| formula | symmetry | observed | theory | result |
|---|---|---|---|---|
| cubic magnesium metasilicate perovskite | - | MgSiO3 (Pbca): volume 10.39 Å³/atom (diffraction) | GGA-PBEsol | cell volume per atom 9 Å^3/atom |
| Hf4CN3 | P4/mmm | - | LDA | E_form -2.0 eV per atom |
| manganese monogermanide | No. 191 | - | PET-OMat-S (machine-learned potential) | cell volume per atom 15 Å^3/atom |
| AlHg2KS4 | No. 23 | - | PET-MAD-S 1.6 (machine-learned potential) | arithmetic mean of the Voigt and Reuss shear moduli 13.32 GPa; VRH Young's modulus 34.06 GPa; Poisson's ratio from the Hill-averaged bulk and shear moduli 0.279; longitudinal wave velocity of the polycrystalline aggregate 3.027 km/s; S-wave velocity of the polycrystalline material 1.677 km/s; Debye temperature (elastic) 187.5 K |